Calculated properties

We ran EAM (force field) on TiNi2Pt (space group P4/mmm) (+1.5% biaxial strain in the (001) plane) (remark: doubtful: it relaxed to a cell whose proportions differ from the given one's by over 8%) and found that its atomic volume is 13.2 Å³/atom. When Sc4ZrTaCo6 (space group I4/mmm) is calculated with PBEsol, the polycrystalline shear wave velocity is 2.804 km/s and the θD from the mean sound velocity is 380.6 K. When Be4RuGe (space group F-43m) is calculated with LDA, the atomic volume is 9.2 Å³/atom. We ran LDA on Nb (niobium metal) and found that its average DOS within approximately ±0.2 eV of the Fermi level is 1.480 states/eV per atom, its mean magnitude of the group velocity on the Fermi surface is 5.769 10⁵ m/s, its Young's modulus (Voigt–Reuss–Hill average) is 66.03 GPa, its single-crystal elastic constant C11 is 273.3 GPa, its single-crystal elastic constant C12 is 150.9 GPa and its single-crystal elastic constant C44 is 10.13 GPa. Experiment gives it a Young's modulus of 105 GPa (bcc, 298 K), a C11 of 246.5 GPa (bcc, single crystal, 300 K, adiabatic), a C12 of 134 GPa (cubic, single crystal, 298 K) and a C44 of 28.7 GPa (bcc, single crystal, adiabatic). We ran PBEsol on VNi7 (space group Fm-3m) (+2% biaxial strain in the (001) plane) and found that its atomic volume is 10.7 Å³/atom. When AgPdNiGa (space group Pmmm) is calculated with r²SCAN, the formation energy is -0.20 eV/atom. When As2SSe2 (space group R-3m) (at 2 GPa) is calculated with rev-vdW-DF2, the atomic volume is 21.3 Å³/atom. We ran rev-vdW-DF2 on In3Se2S (space group P3m1) and found that its isotropic shear modulus μ (Hill approximation) is 14.75 GPa, its Young's modulus (Voigt–Reuss–Hill average) is 37.40 GPa, its single-crystal elastic constant C11 is 65.11 GPa, its single-crystal elastic constant C12 is 21.08 GPa and its single-crystal elastic constant C13 is 13.21 GPa. When CdInGaGeN4 (space group I-4) ([100] axis strained uniaxially by -2%) is calculated with HSE06, the average electron effective mass is 0.15 m0. When SnGeSi6 (space group P1) is calculated with PBEsol, the energy relative to the ordered I-4 structure is -1.487 meV atom⁻¹. We ran r²SCAN on Sr4Ga6O12S (space group I-43m) ((001) in-plane biaxial strain of +0.75%) and found that its theoretical density is 3.814 g/cm^3, its mean nearest-neighbor separation is 1.993 angstrom, its shortest O nearest-neighbour distance is 1.841 angstrom, its maximum first-shell bond length around oxygen is 1.844 angstrom and its strain along the (001) plane normal is -1.067 %. We ran r²SCAN+D3(BJ) on ZrTaSnS6 (space group Cm) ((001) in-plane biaxial strain of -1%) and found that its average DOS within approximately ±0.2 eV of the Fermi level is 0.236 states/eV per atom, its E(ε) − E(0) is 1.309 meV atom⁻¹ and its mean biaxial stress (tension positive) is -0.904 GPa. We ran PBEsol on FeSn2 (space group I4/mcm) (+1.5% shear strain between [100] and [001]) and found that its total magnetic moment per atom is 0.47 Bohr magnetons per atom. We ran r²SCAN on YAu2Zn5 (space group Immm) ((001) in-plane biaxial strain of +0.75%) and found that its average DOS within approximately ±0.2 eV of the Fermi level is 0.349 states/eV per atom, its E(ε) − E(0) is 0.712 meV atom⁻¹ and its mean biaxial stress (tension positive) is 0.763 GPa. We ran rMS-RPBEl on Ru2VO6 (space group P4_2/mnm) (remark: doubtful: it includes the strain energy of another functional's geometry) and found that its formation energy is -1.26 eV/atom. When MnAu2In (space group Pmmm) is calculated with PBEsol, the average DOS within approximately ±0.4 eV of the Fermi level is 0.520 states/eV per atom, the maximum local spin moment is 3.761 μ_B, the MAE density (easy axis if positive) is -0.595 MJ/m³ and the atomic orbital magnetic moment (most magnetic element) is -0.011 μ_B. When Ba3Cr2O8 (barium chromate(V)) (space group R-3m) is calculated with LDA, the atomic volume is 14.8 Å³/atom. As measured, it has a volume of 15.68 Å³/atom (296 K, diffraction). We ran LDA on CHP5O3 (space group Cc) and found that its average electron effective mass is 0.78 m0. When RbAgC2 (space group P4_2/mmc) (at the lattice parameters of CsAgC2) is calculated with HSE06+BSE, the median optical excitation energy is 4.928 eV. We ran rVV10 on GeBi2Sb2S7 (space group P-3m1) and found that its calculated minimum direct band gap is 0.479 eV. When ScSeF (space group C2/m) is calculated with HSE06+D3(BJ), the calculated minimum direct band gap is 2.623 eV and the mh* (harmonic average over directions) is 0.683 m0. We ran HSE06 on AgGe2P3 (space group Imm2) and found that its minimum optical phonon frequency ω_min at the Γ point (imaginary modes negative) is 47.13 cm⁻¹. When InAl4AsSb4 (space group I-4) (at 1 GPa) is calculated with r²SCAN+rVV10, the mh* (harmonic average over directions) is 0.203 m0. When Sc3Zn4Si4 (space group Immm) is calculated with vdW-DF3-opt1, the average DOS within approximately ±0.4 eV of the Fermi level is 0.469 states/eV per atom. We ran PBEsol on Sr3Sc2O5Te (space group P4/mmm) and found that its calculated band gap is 2.31 eV. When MgLaCu2 (space group Fm-3m) is calculated with PBEsol, the formation energy is -0.11 eV/atom. We ran MACE-MPA-0 (machine-learned potential) on ZrNiGa (space group P-62m) and found that its atomic volume is 15.8 Å³/atom. When Mn2FeGa3 (space group P4/mmm) is calculated with r²SCAN, the total magnetic moment per atom is 0.39 Bohr magnetons per atom. When Pb2HfTiO6 (space group P4/mmm) is calculated with rSCAN (remark: doubtful), the average electron effective mass is 0.79 m0. We ran PET-OMat-S (machine-learned potential) on Al4AsP3S8Se8 (space group C2) and found that its compression modulus is 18 GPa. When PbCd2ZnSe4 (space group P1) (P1 ordering, 54% unlike pairs) is calculated with LDA (remark: doubtful: it includes the strain energy of another functional's geometry), the formation energy is -0.46 eV/atom. When Zr6CuP2 (space group P-62m) is calculated with PBEsol (remark: without LO-TO splitting), the top zone-centre optical mode is 309 cm⁻¹.